{"formula": "ordered BiSbS1.5Se1.5", "sg": "R3m", "case": "pressurized to 3 GPa", "xc": "optB88-vdW", "V/N [Å³ per atom]": 25.9}
{"formula": "cobalt metastannate", "sg": "R-3", "xc": "PET-OMat-S (machine-learned potential)", "remark": "not the ground state", "V/N [Å³ per atom]": 11.8}
{"formula": "ordered Si0.5Ge0.5", "sg": "Cm", "case": "biaxially strained by +1.6% in the (001) plane", "xc": "GFN1-xTB (tight binding)", "V/N [Å³ per atom]": 23.7}
{"formula": "Fe2BaOS2", "sg": "Pmmn", "xc": "PBEsol", "V/N [Å³ per atom]": 19.7}
{"formula": "MoWCSi", "sg": "Pmm2", "case": "biaxially strained by +0.5% in the (100) plane", "xc": "PBE", "V/N [Å³ per atom]": 13.1}
{"formula": "GeSi2", "sg": "Cm", "case": "uniaxial strain ε = +0.75% along [001]", "xc": "GFN1-xTB (tight binding)", "V/N [Å³ per atom]": 22.8}
{"formula": "ordered Ga0.5Al0.5As0.5P1.5", "sg": "P3m1", "xc": "PBEsol", "V/N [Å³ per atom]": 20.7}
{"formula": "ZrO2", "sg": "Pca21", "measured": "volume = 11.28 Å³/atom (diffraction)", "xc": "rigid-ion Morse (force field)", "V/N [Å³ per atom]": 11.4}
{"formula": "SnCuAg", "sg": "I4/mmm", "case": "uniaxial strain ε = -1.2% along [110]", "xc": "PET-OMAD-S (machine-learned potential)", "V/N [Å³ per atom]": 17.6}
{"formula": "akimotoite (MgSiO3)", "sg": "R-3", "case": "-2% biaxial strain in the (0001) plane", "measured": "unstrained MgSiO3 (R-3): volume = 8.75 Å³/atom (diffraction)", "xc": "PET-OMat-S (machine-learned potential)", "V/N [Å³ per atom]": 8.8}
{"formula": "SbAuPdSn", "sg": "P3m1", "xc": "r2SCAN", "V/N [Å³ per atom]": 21.8}
{"formula": "A7 antimony", "measured": "volume = 30.20 Å³/atom (diffraction)", "xc": "PET-OMat-S (machine-learned potential)", "V/N [Å³ per atom]": 32.0}
{"formula": "Al6CuCoMo", "sg": "I4mm", "xc": "PET-OMat-S (machine-learned potential)", "V/N [Å³ per atom]": 16.6}
{"formula": "In3Pt2Zn", "sg": "R3m", "xc": "SCAN", "V/N [Å³ per atom]": 20.3}
{"formula": "Ga3AlP2As2", "sg": "Pmm2", "xc": "PBE", "V/N [Å³ per atom]": 22.2}
{"formula": "B8N6PAs", "sg": "Pmm2", "case": "pressurized to 3 GPa", "xc": "PET-MAD-S 1.6+D3(BJ) (machine-learned potential)", "V/N [Å³ per atom]": 10.1}
{"formula": "GeBi2S2Te2", "sg": "Imm2", "case": "pressurized to 1.5 GPa", "xc": "PBE", "V/N [Å³ per atom]": 29.6}
{"formula": "ScMgS2I", "sg": "I-4m2", "xc": "PBE", "V/N [Å³ per atom]": 27.6}
{"formula": "Fe2PdPt", "sg": "C2/m", "xc": "PBEsol", "V/N [Å³ per atom]": 13.4}
{"formula": "Cu2Au", "sg": "P-3m1", "xc": "EAM (force field)", "V/N [Å³ per atom]": 13.9}
{"formula": "Sn2Sr3O7", "sg": "I4/mmm", "measured": "Sn2Sr3O7 (Cmcm): volume = 14.12 Å³/atom (diffraction)", "xc": "PBE", "V/N [Å³ per atom]": 14.7}
{"formula": "NbZr2C3", "sg": "P-3m1", "xc": "MACE-MPA-0 (machine-learned potential)", "V/N [Å³ per atom]": 12.5}
{"formula": "manganese(II) telluride", "sg": "P63/mmc", "measured": "MnTe (Fm-3m): volume = 26.73 Å³/atom (diffraction)", "xc": "LDA", "V/N [Å³ per atom]": 17.4}
{"formula": "GeSi3C3Sn", "sg": "P3m1", "case": "pressurized to 6 GPa", "xc": "rev-vdW-DF2", "V/N [Å³ per atom]": 13.4}